With PBEsol, we obtain for YLuCu4O8 in I-4 a cell volume per atom of 11 Å³ per atom. With HSE06, we obtain for Ba3Ag2Sb4 in C2/m a cell volume per atom of 34 Å³ per atom. With PET-OMat-S (machine-learned potential), we obtain for LiAcFeH6 in P3m1, no. 156 a cell volume per atom of 10 Å³ per atom. With PBEsol, we obtain for Sc2TaCo in Imm2, no. 44 a cell volume per atom of 18 Å³ per atom. Calculations on Cd6S2Se3Te in Cm, no. 8 (-0.8% (001) biaxial strain) with HSE06 yield a cell volume per atom of 29 Å³ per atom. With PBEsol, we obtain for LaPdAl5 in P4/mmm, no. 123 a cell volume per atom of 19 Å³ per atom. Calculations on NiMn2TiO6 in R3, no. 146 with HSE06 yield a cell volume per atom of 10 Å³ per atom. Calculations on SnSi2O6 in C222, no. 21 (+2.4% (001) biaxial strain) with CHGNet 0.3.0 (machine-learned potential) yield a cell volume per atom of 17 Å³ per atom. Calculations on spinel CdAl2O4 (P = 4 GPa) with PBEsol yield a cell volume per atom of 10 Å³ per atom. Calculations on BaMoO4 in I41/amd with r2SCAN yield a cell volume per atom of 19 Å³ per atom. When BaMoO4 (I41/a) is measured, the volume is 16.67 Å³/atom (298 K, diffraction). Calculations on Pd6Ni2AgSn3 in C2/m, no. 12 with PBEsol yield a cell volume per atom of 15 Å³ per atom. With r2SCAN, we obtain for Ta11Cr in Cmmm, no. 65 (+0.8% (001) biaxial strain) a cell volume per atom of 18 Å³ per atom. Calculations on Sn2VSe5Te in P3m1, no. 156 with rev-vdW-DF2 yield a cell volume per atom of 25 Å³ per atom. Calculations on SrTiN2O8 in C2/c with r2SCAN yield a cell volume per atom of 12 Å³ per atom. Calculations on RbIBr in Cm, no. 8 with PBEsol yield a cell volume per atom of 45 Å³ per atom. With PBEsol, we obtain for HfGeN2O in Cc, no. 9 (-1.5% (001) biaxial strain) a cell volume per atom of 17 Å³ per atom. Calculations on K2PdF3Cl in Amm2, no. 38 with WC yield a cell volume per atom of 20 Å³ per atom. With PBEsol, we obtain for Sn2Te2Se in Cmc21, no. 36 (-2.25% axial strain in the [100] direction) a cell volume per atom of 29 Å³ per atom. With PBEsol, we obtain for Ruddlesden–Popper Li2SrNb2O7 in I4/mmm, no. 139 a cell volume per atom of 12 Å³ per atom. When it is measured, the volume is 11.76 Å³/atom (diffraction). Calculations on Ba2IrAu in R3m, no. 160 (+2.4% (0001) biaxial strain) with SevenNet-l3i5 (machine-learned potential) yield a cell volume per atom of 40 Å³ per atom. With PET-MAD-S 1.6+D3(BJ) (machine-learned potential), we obtain for skippenite (Bi2Se2Te) in R-3m a cell volume per atom of 31 Å³ per atom. Experimentally, it has a volume of 29.43 Å³/atom (diffraction). Calculations on AlB5N3P3 in Amm2, no. 38 with GFN1-xTB (tight binding) yield a cell volume per atom of 13 Å³ per atom. With SOGGA11, we obtain for SnGe6Se3S2Te2 in Imm2, no. 44 (P = 2 GPa) a cell volume per atom of 21 Å³ per atom. Calculations on Ga2AlP3 in Cm, no. 8 (P = 1 GPa) with CHGNet 0.3.0 (machine-learned potential) yield a cell volume per atom of 21 Å³ per atom.